crystal	symmetry	case	method	remark	result	expt.
monoclinic AuSn4InSb4 (gold tin indium antimonide)	P2, #3	P = 6 GPa	HSE06	-	theoretical band gap 0.00 eV	-
hexagonal Pd-Pt-Ni compound PdPtNi6	P-6m2, #187	non-spin-polarized	r2SCAN	doubtful: it includes the strain energy of another functional's geometry	energy relative to the ferromagnetic start 113.9 meV per Ni atom	-
SbNiH6	R-3	at 3 GPa	PBEsol	-	volume 8.3 Å³ per atom	-
BaRu2SiP	I4mm	-1% uniaxial strain along [001]	OFR2	-	volume 19.5 Å³ per atom	-
rhombohedral Na2ScInCl6 (sodium scandium indium chloride)	R3, #146	+1.5% axial strain in the [1-100] direction	PBEsol	-	mean transverse strain -0.619 %	-
orthorhombic Au2SnS2Se	Cmc21, #36	-	PBEsol	doubtful	mean electron effective mass 0.33 electron masses	-
perovskite KMgF3	Pm-3m	-	PET-MAD-S 1.6 (machine-learned potential)	-	volume 12.6 Å³ per atom	volume 12.67 Å³/atom (diffraction)
orthorhombic Cd4Hg4Se7Te	Pmm2, #25	-	PET-OMat-S (machine-learned potential)	-	formation energy -0.39 eV per atom	-
Sn2GeSeTe2	P3m1	-1% biaxial strain in the (0001) plane	r2SCAN	-	strain normal to the (0001) plane 1.372 %	-
tetragonal Ba4Zr3TiO12 (barium zirconium titanium oxide)	P4/mmm, #123	P = 2 GPa	r2SCAN	-	mean electron effective mass 0.77 electron masses	-
tetragonal Ba2Sc2O5 (barium scandium oxide)	P4/mmm, #123	-	PET-OMat-S (machine-learned potential)	-	volume 16.1 Å³ per atom	-
tetragonal Ta-Rh-Al compound TaRh2Al	P4/mmm, #123	uniaxial strain ∥ [110]: -3%, transverse dimensions constant	r2SCAN	-	theoretical band gap 0.00 eV	-
hexagonal Co-In-Ni compound Co4InNi	P-6m2, #187	-	HSEsol	-	net magnetic moment 1.52 μB per atom	-
monoclinic In2F3 (indium fluoride)	C2/m, #12	(001) biaxial strain, ε = -0.75%	r2SCAN	-	volume 17.8 Å³ per atom	-
trigonal Li2TcF6 (lithium technetium fluoride)	P-3m1, #164	-	vdW-DF3-opt2	doubtful: the average over energy may be far from the value at the Fermi level itself, and can even change the other way	density of states within about 0.2 eV of the Fermi level 1.736 states/eV per atom	-
triclinic S	P-1, #2	P = 1.5 GPa	r²SCAN+D3(BJ)	-	volume 23.7 Å³ per atom	S (Fddd) at ambient pressure: volume 25.78 Å³/atom (diffraction)
tetragonal Sn8GePb7	P-4, #81	(110) biaxial strain, ε = -1.6%	PET-MAD-S 1.6 (machine-learned potential)	-	energy relative to the unstrained cell 4.099 meV/atom; mean in-plane stress, positive in tension -1.111 GPa	-
tetragonal Ta-Mn-Ga compound TaMnGa	I4mm, #107	-	r2SCAN	doubtful	formation energy -0.08 eV per atom	-
GdNi4In	F-43m	on the lattice of UNi4In	PBEsol	-	mean distance to the nearest neighbour 2.574 Å; mean distance from the Gd site to its 16 nearest neighbours 2.902 Å	-
tetragonal Ca2SnGeO6	I4/m, #87	-	r2SCAN	-	onset of strong absorption (10 per μm) 4.307 eV; reflectance at 589 nm 11.34 %; refractive index at 589 nm 2.015; extinction coefficient at 589 nm 0.000; refractive index at 193 nm 2.292; extinction coefficient at 193 nm 0.304	-
orthorhombic Mo-Ir-Pt-Ag compound Mo4Ir2PtAg	Pmm2, #25	(001) biaxial strain, ε = +1.5%	r2SCAN	-	density of states within about 0.2 eV of the Fermi level 0.558 states/eV per atom; energy relative to the unstrained cell 11.60 meV/atom; mean in-plane stress, positive in tension 8.151 GPa	-
trigonal K2SrPbSi2O7	P3, #143	-	SevenNet-0 (machine-learned potential)	-	formation energy -2.37 eV per atom	-
hexagonal Mo2CrN (molybdenum chromium nitride)	P63/mmc, #194	-	SevenNet-0 (machine-learned potential)	-	lowest optical phonon at the zone centre (negative if imaginary) 11.15 cm⁻¹	-
tetragonal GeMg4O5	I4/mmm, #139	-	MACE-MPA-0 (machine-learned potential)	-	volume 10.8 Å³ per atom	-